crystal  symmetry  system  functional  remark  result  measured
orthorhombic CsLi2P  Pmmn, no. 59  -  LDA  -  E_f -0.60 eV per atom  -
monoclinic N6Zn  P2_1/c, no. 14  biaxially strained by -1% in the (001) plane  r2SCAN+D3(BJ)  without LO-TO splitting  highest optical phonon frequency at Γ 2289 cm-1  -
trigonal F6GaPbTl  P3, no. 143  -  r2SCAN  -  Debye temperature from elastic constants 178.9 K  -
monoclinic Cu2HgS3SnTe  Cm, no. 8  -  HSE06  -  average volume per atom 23.6 Å³ per atom  -
hexagonal LaO3Sc  P-6m2, no. 187  -  SOGGA  -  lowest zone-center optical phonon frequency (negative if imaginary) 112.7 cm-1; one-third of the trace of the high-frequency dielectric tensor 4.029; n∞ (orientational average) 2.007  LaO3Sc (Pnma): refractive index 2.15 (film, ellipsometry at 400 nm)
rock-salt BaO  Fm-3m  +1% biaxial strain in the (110) plane, other dimensions held  HSE06  -  calculated electronic band gap 3.39 eV  unstrained BaO (Fm-3m): band gap 3.8 eV
Na2Pb2S3  C2/m  +0.75% uniaxial strain along [001]  PBEsol  -  lowest zone-center optical phonon frequency (negative if imaginary) 45.36 cm-1; one-third of the trace of the high-frequency dielectric tensor 6.721; n∞ (orientational average) 2.593  -
orthorhombic S2Si  Fdd2, no. 43  -  PBEsol  -  static εr 6.3  -
trigonal Al3Pd2Rh  P-3m1, no. 164  -  LAK  -  N(E) within ~0.4 eV of EF 0.427 states/eV per atom  -
Cd3Hg2S5  I-4m2  -  r2SCAN  -  E_f -0.58 eV per atom  -
C40 Si2V  -  biaxially strained by +2% in the (11-20) plane, cell otherwise fixed  HSE06  without LO-TO splitting  highest optical phonon frequency at Γ 417 cm-1  -
orthorhombic Mg3P3W  Cmcm, no. 63  -  PBEsol  -  N(E) within ~0.4 eV of EF 0.335 states/eV per atom  -
monoclinic Al4AsBi2Sb  P2/m, no. 10  pressurized to 0.5 GPa  r2SCAN  -  calculated electronic band gap 0.00 eV  -
monoclinic Ca2MnNi2  C2/m, no. 12  -  r2SCAN  -  polycrystalline transverse sound velocity 2.728 km s⁻¹; Debye temperature from elastic constants 335.9 K  -
CGeTi2 MAX phase  P6_3/mmc, no. 194  -  vdW-DF2  -  N(E) within ~0.2 eV of EF 0.485 states/eV per atom  -
B1 CHf  -  -  PET-OMat-S (machine-learned potential)  without LO-TO splitting  highest optical phonon frequency at Γ 363 cm-1  -
orthorhombic InTi2  Cmcm, no. 63  biaxially strained by -2.25% in the (001) plane, cell otherwise fixed  PET-OMat-S (machine-learned potential)  -  lowest zone-center optical phonon frequency (negative if imaginary) 11.08 cm-1  -
orthorhombic LaO4Ta  Cmc2_1, no. 36  uniaxially strained by +2% along [010]  SevenNet-0 (machine-learned potential)  -  E_strained − E_unstrained 1.596 meV atom⁻¹; uniaxial normal stress (compression negative) 1.802 GPa  -
monoclinic Cd7S2Se2Te3  C2/m, no. 12  -  r2SCAN  -  average volume per atom 24.5 Å³ per atom  -
HP-Bi2O3  -  biaxially strained by +1.6% in the (0001) plane  PET-OMat-S (machine-learned potential)  -  average volume per atom 17.3 Å³ per atom  unstrained Bi2O3 (P-421c): volume 16.88 Å³/atom (diffraction)
orthorhombic BaN8OSi6  Imm2, no. 44  biaxially strained by -3.6% in the (001) plane, cell otherwise fixed  B3LYP  -  calculated smallest valence-to-conduction band gap at the same k-point 6.391 eV  -
rhombohedral ordered Cd0.8Hg0.2Te  R3m, no. 160  pressurized to 8 GPa  HSE06  -  calculated smallest valence-to-conduction band gap at the same k-point 1.416 eV  Cd0.8Hg0.2Te (alloy, F-43m) at ambient pressure: band gap 1.05 eV (300 K, optical transmission)
cubic AlHfIrSr  F-43m, no. 216  -  OFR2  -  average volume per atom 18.8 Å³ per atom  -
monoclinic K2Mg2PSb  P2_1/m, no. 11  (2,2) superlattice  r2SCAN  -  average nearest-neighbor distance around P (CN = 4) 2.649 Å; average nearest-neighbor distance around Sb (CN = 4) 2.895 Å  -
orthorhombic C4CuN3  Ima2, no. 46  -  HSE06+D3  -  lowest zone-center optical phonon frequency (negative if imaginary) 55.59 cm-1  -
orthorhombic ordered CaS0.2Se0.8  Immm, no. 71  -  HISS  -  calculated smallest valence-to-conduction band gap at the same k-point 3.749 eV  -
monoclinic HfMg3Zr5  Cm, no. 8  -  PET-OMAD-S (machine-learned potential)  -  average volume per atom 22.4 Å³ per atom  -
monoclinic AuCsF6Rb  Cm, no. 8  -  r2SCAN  -  a-axis lattice constant 10.94 Å; cell length b 6.033 Å; theoretical density 5.412 g/cm^3; mean nearest-neighbour (NN) spacing 2.218 Å; angle β between the conventional lattice vectors a and c 90.02 °; shortest center-to-vertex distance in the Rb coordination polyhedron 2.937 Å  -
rhombohedral Cd2S3Se2Zn3  R3m, no. 160  -  Hartree-Fock  -  lowest zone-center optical phonon frequency (negative if imaginary) 33.76 cm-1  -
rhombohedral CoF6Rh  R-3, no. 148  -  LDA  -  N(E) within ~0.2 eV of EF 0.745 states/eV per atom; spin polarisation near the Fermi level -87.06 %; maximum site-projected spin moment 2.801 μ_B  -
tetragonal N2SiZn  I-42d, no. 122  biaxially strained by +2.4% in the (001) plane  r2SCAN  -  a-axis lattice constant 4.550 Å; c-axis lattice parameter 8.074 Å; theoretical density 4.826 g/cm^3; mean nearest-neighbour (NN) spacing 1.832 Å; shortest center-to-vertex distance in the Si coordination polyhedron 1.753 Å; maximum distance from Si to its first-shell neighbors 1.753 Å  -
tetragonal BrCl5MnRb2  I4mm, no. 107  -  HSE06  doubtful: it includes the strain energy of another functional's geometry  E_f -1.46 eV per atom  -